First-principles data

Experiment gives TlTaS3 (Pnma) a volume of 22.97 Å³/atom (diffraction). PBEsol predicts that TlTaS3 [Pnma] has a volume of 22.3 Å³/atom.
When unstrained LiHg (Pm-3m) is measured, the volume is 17.76 Å³/atom (diffraction). r²SCAN predicts that B2 LiHg (ε_[110] = +1.5%, uniaxial) has a volume of 18.2 Å³/atom.
MACE-MPA-0 (machine-learned potential) gives Ni3In2Bi2 [C2/m] a volume of 19.8 Å³/atom.
Experiment gives Ag2S (P21/c) a volume of 18.95 Å³/atom (diffraction). PBEsol predicts that silver sulfide [Fm-3m] has a volume of 18.9 Å³/atom.